SnSb2Te4 [R-3m]
functional: rev-vdW-DF2
atomic volume: 33 Å³ per atom
observed: volume = 31.94 Å³/atom (diffraction)

ordered Sn0.5Ge0.5N [P21/c]
functional: SevenNet-0 (machine-learned potential)
atomic volume: 17 Å³ per atom

CdSnO2 [P4/nmm]
functional: rev-vdW-DF2
atomic volume: 18 Å³ per atom

NbSe2Te6W3 [Pm]
functional: r2SCAN+D3(BJ)
atomic volume: 25 Å³ per atom

Ge2Sc2Te5 [P-3m1]
functional: rev-vdW-DF2
atomic volume: 29 Å³ per atom

Ga2Al3P4As [Imm2]
functional: MACE-MPA-0 (machine-learned potential)
atomic volume: 21 Å³ per atom

C2NTa3W3 [P3]
functional: DFT (PBEsol)
atomic volume: 13 Å³ per atom

ordered Hf0.5Zr0.5O2 [Cmmm]
functional: DFT (PBEsol)
atomic volume: 13 Å³ per atom